Simulation summary

Formula, Symmetry, System, Method, Remark, Result, experiment
AlB2N3, Amm2, -, rVV10, -, highest zone-centre vibration of the computed cell 1168 cm⁻¹, -
tetragonal Cs₅Sr₂BiSb₂, No. 107, "(100) surface plane, 12.0 Å thin film", DFT (PBE), -, mean distance to the nearest neighbour 3.651 Å; distance between the film's outermost nuclei 10.85 Å; shortest distance between two atoms 3.241 Å, -
monoclinic ordered InSe₀.₅S₀.₅, No. 12, "isolated sheet, 2-layer slab", PBE+D3(BJ), -, mean distance to the nearest neighbour 2.598 Å; height between the outermost atoms 7.995 Å; mean spacing of the layers 4.543 Å, -
cubic Mn₂CoAl, No. 216, "neutral Al_Co center, 32-atom supercell", DFT (r2SCAN), "doubtful: the moment doesn't fit the electron count, so bands are partly filled on this k-mesh", calculated gap between filled and empty levels 0.000 eV, -
1T-SnSe₂, No. 164, "Ge_Sn center, 1/9 substitution", PBE+D3(BJ), -, lattice constant a 3.822 Å; lattice constant c 5.983 Å; mean distance from the doped site to its 6 nearest neighbours 2.617 Å; change in volume per atom -1.190 %, -
cubic GeC₇, No. 215, "P_Ge center, 1/8 substitution", DFT (LDA), doubtful, substitution energy -0.7 eV, -
cubic Li₃Bi, -, -, PBE+D3(BJ), -, calculated widest gap near the Fermi level 0.247 eV; calculated gap between filled and empty levels 0.247 eV, band gap 0.7 eV (thermal gap)
β-Si₃N₄, No. 176, "(0001) surface plane, 7.3 Å thin film", PBE0@PBE, -, calculated band gap 4.0 eV, "bulk Si3N4 (cubic spinel, Fd-3m): band gap 4.8 eV (powder, soft X-ray absorption and emission spectroscopy)"
trigonal Ga₂AlN₃, No. 156, "(112̄0) surface plane, 9.5 Å thin film", SevenNet-l3i5 (machine-learned potential), -, surface energy 1.9 J/m2, -
trigonal ordered Hf₀.₅Ti₀.₅SSe, No. 164, -, vdW-DF-cx, -, density of states within about 0.4 eV of the Fermi level 0.224 states/eV per atom, -
anatase-type ZrO₂, No. 141, "(110) surface plane, 7.1 Å thin film", HSE06@PBE, -, calculated smallest direct gap 5.223 eV, "bulk ZrO2 (monoclinic, P21/c): smallest direct gap 5.3 eV (electron energy loss spectroscopy)"
monoclinic SnPtSe₄, No. 12, "isolated sheet, 2-layer slab", PBE+D3(BJ), -, mean distance to the nearest neighbour 2.560 Å; height between the outermost atoms 8.541 Å; mean spacing of the layers 5.503 Å, -